Calculated properties

Al2Se2Te (I41md), -4.5% uniaxial strain along [100] | PBEsol (remark: without LO-TO splitting) | highest optical phonon frequency at Γ 434 cm-1
trirutile MgTa₂O₆, +1.6% uniaxial strain along [110], other dimensions held | PBEsol (remark: without LO-TO splitting) | highest optical phonon frequency at Γ 862 cm-1
Ag8Ga (I4/mmm) | SevenNet-l3i5 (machine-learned potential) (remark: without LO-TO splitting) | highest optical phonon frequency at Γ 133 cm-1
MgFeF6 (R-3), +2.4% biaxial strain in the (0001) plane | r2SCAN (remark: without LO-TO splitting) | highest optical phonon frequency at Γ 619 cm-1
Li₆Ag₂B (Fm3̄m) | PET-MAD-S 1.6 (machine-learned potential) (remark: without LO-TO splitting) | highest optical phonon frequency at Γ 578 cm-1
BeZn3Se3Te (Pmm2) | r2SCAN (remark: without LO-TO splitting) | highest optical phonon frequency at Γ 487 cm-1
NbB (Pnma) | PBEsol (remark: without LO-TO splitting) | highest optical phonon frequency at Γ 638 cm-1
Sr₄CdSnP₂As₂ (Pm) | r2SCAN (remark: without LO-TO splitting) | highest optical phonon frequency at Γ 329 cm-1
ordered MoGe₀.₅Sn₀.₅ (R3̄m) | HSE06 (remark: without LO-TO splitting) | highest optical phonon frequency at Γ 352 cm-1
ZrIrCoAl (F4̄3m), +2.4% biaxial strain in the (001) plane | HSE06 (remark: without LO-TO splitting) | highest optical phonon frequency at Γ 294 cm-1
SrAuBi (P63/mmc) | LDA (remark: without LO-TO splitting) | highest optical phonon frequency at Γ 136 cm-1
Cd4SSeTe2 (R3m), -1% biaxial strain in the (0001) plane | PET-MAD-S 1.6 (machine-learned potential) (remark: without LO-TO splitting) | highest optical phonon frequency at Γ 267 cm-1
WRh₂Al (P4/mmm) | PET-OMAD-S (machine-learned potential) (remark: without LO-TO splitting) | highest optical phonon frequency at Γ 336 cm-1
Sr₃Al₂As₃P (C2), -2.4% uniaxial strain along [100] | PBEsol (remark: without LO-TO splitting) | highest optical phonon frequency at Γ 387 cm-1
ordered Sn₀.₂Ge₀.₈S₀.₂Se₀.₈ (R3m) | SevenNet-l3i5 (machine-learned potential) (remark: without LO-TO splitting) | highest optical phonon frequency at Γ 255 cm-1
IrCoSi₂ (Pmn2₁) | PBEsol (remark: without LO-TO splitting) | highest optical phonon frequency at Γ 509 cm-1
ordered Mg₀.₂Zn₀.₈Se₀.₆Te₀.₄ (R3m), +2% biaxial strain in the (0001) plane, other dimensions held | PBEsol (remark: without LO-TO splitting) | highest optical phonon frequency at Γ 294 cm-1
Sc₂ZnGeN₄ (I4̄), +0.8% biaxial strain in the (110) plane | PBEsol (remark: without LO-TO splitting) | highest optical phonon frequency at Γ 678 cm-1
NbTi₃C₂N₂ (I4/mmm) | PBEsol (remark: without LO-TO splitting) | highest optical phonon frequency at Γ 662 cm-1
CaBi₂ (Cmcm) | MACE-MPA-0 (machine-learned potential) (remark: without LO-TO splitting) | highest optical phonon frequency at Γ 149 cm-1
La₂PtCu (Amm2), -1.2% biaxial strain in the (100) plane | r2SCAN (remark: without LO-TO splitting) | highest optical phonon frequency at Γ 132 cm-1
MgZr₃ (I4/mmm), +1.5% biaxial strain in the (001) plane | PET-MAD-S 1.6 (machine-learned potential) (remark: without LO-TO splitting) | highest optical phonon frequency at Γ 240 cm-1
Mg₂Cd₄S₃Se₃ (Cm), on the lattice of Mg2Pb4S3Se3 | PBEsol (remark: without LO-TO splitting) | highest optical phonon frequency at Γ 306 cm-1
ordered Cd₀.₅Zn₀.₅S (P3m1) | PBEsol (remark: without LO-TO splitting) | highest optical phonon frequency at Γ 326 cm-1
Ni₂CuSn (I4/mmm), -1% biaxial strain in the (001) plane | PBEsol (remark: without LO-TO splitting) | highest optical phonon frequency at Γ 249 cm-1
Li2MgBr4 (Cmmm), +1.5% shear strain between [100] and [001] | PBEsol (remark: without LO-TO splitting) | highest optical phonon frequency at Γ 344 cm-1
MnRh (Pm3̄m) | r2SCAN (remark: without LO-TO splitting) | highest optical phonon frequency at Γ 233 cm-1
21R-SiC (R3m) | r2SCAN (remark: without LO-TO splitting) | highest optical phonon frequency at Γ 961 cm-1 [expt.: SiC (3C (zinc blende), F-43m): highest zone-centre phonon 797.5 cm⁻¹ (292 K, FTIR reflectance)]
Hf₃GeC (Cmcm), on the lattice of Hf3SiC | PBEsol (remark: without LO-TO splitting) | highest optical phonon frequency at Γ 648 cm-1
Ba2ZrMnO6 (Fm-3m) | PBEsol (remark: not the ground state; without LO-TO splitting) | highest optical phonon frequency at Γ 749 cm-1
Ti2Ga (P63/mmc) | r2SCAN (remark: without LO-TO splitting) | highest optical phonon frequency at Γ 305 cm-1
Ni₂Cu₂Al (I4/mmm), +2% biaxial strain in the (001) plane | r2SCAN (remark: without LO-TO splitting) | highest optical phonon frequency at Γ 330 cm-1